r²SCAN+rVV10 run on cubic BaNbO3(100)/cubic NaF(100) stack (remark: this method failed a lab check: work of separation) finished: work of separation = 0.697 J m-2
r2SCAN run on Ca2CdZnZr2Ti2O12 (space group P42, tetragonal) finished: calculated VBM–CBM gap = 3.2 eV
r²SCAN+rVV10 run on scheelite CaWO4(001)/tetragonal ZnP2(001) stack finished: work of separation = 0.600 J m-2, shortest nearest-neighbour distance across the interface = 2.13 angstrom, interface dipole barrier = -0.593 eV
r²SCAN+rVV10 with HSE06 band edges run on cubic Ge(100) with a cubic KMgF3(100) overlayer finished: VBO (KMgF3 relative to Ge) = -5.59 eV, CBO (KMgF3 relative to Ge) = 3.53 eV
r²SCAN+U run on FeTi2O5F (space group I41md, tetragonal) finished: largest atomic magnetic moment = 3.94 μB, magnetisation μ_0M = 0.00 T, FM stabilisation energy against the most favourable competing order = -170 meV per magnetic atom
r²SCAN+rVV10 run on rhombohedral PdCoO2(0001)/β-TeO3(0001) stack finished: shortest nearest-neighbour distance across the interface = 1.95 angstrom
r²SCAN+rVV10 with HSE06 band edges run on chalcopyrite MgGeP2(110) with a cubic NaF(100) overlayer finished: VBO (NaF relative to MgGeP2) = -4.37 eV, CBO (NaF relative to MgGeP2) = 2.38 eV
r2SCAN run on alumotantite (aluminum orthotantalate) finished: theoretical density = 7.52 g/cm3, ΔE vs. competing phases = -27 meV/atom, energy of cohesion = 7.03 eV atom⁻¹ [lab value: density 7.47 g/cm³ (alumotantite)]
r²SCAN with HSE06 band edges run on Al contact on Si(001) finished: Schottky barrier to the conduction band = 0.567 eV, Schottky barrier to the valence band = 0.552 eV [lab value: Al on Si: Schottky barrier for electrons 0.72 eV (typical value, n-type), Schottky barrier for holes 0.58 eV (film, p-type, epitaxial metal layer)]
r2SCAN run on mullite-type Bi2Ga4O9 finished: calculated VBM–CBM gap = 3.4 eV [lab value: band gap 2.75 eV (powder)]
r²SCAN+rVV10 with HSE06 band edges run on Fm-3m Au(111) on Pnma GdGaO3(100) (remark: this method failed a lab check: a barrier's change between two metals on one substrate; 4f levels left out) finished: Schottky barrier to the conduction band = 2.57 eV, Schottky barrier to the valence band = 3.26 eV
HSE06 with spin–orbit coupling run on junction between ZnxCd1−xSe (x = 0.5) and Zn0.375Cd0.4375Mg0.1875Se grown on InP(001) finished: CBO (Zn0.375Cd0.4375Mg0.1875Se relative to Zn0.5Cd0.5Se) = 0.122 eV, VBO (Zn0.5Cd0.5Se relative to Zn0.375Cd0.4375Mg0.1875Se) = 0.137 eV, calculated band gap of Zn0.5Cd0.5Se = 1.75 eV, calculated band gap of Zn0.375Cd0.4375Mg0.1875Se = 2.01 eV